potassium silver indium selenide (K2AgIn3Se6) in C2/c
functional: r2SCAN
cell volume per atom: 31 Å³ per atom
experimental value: volume 29.69 Å³/atom (293 K, diffraction)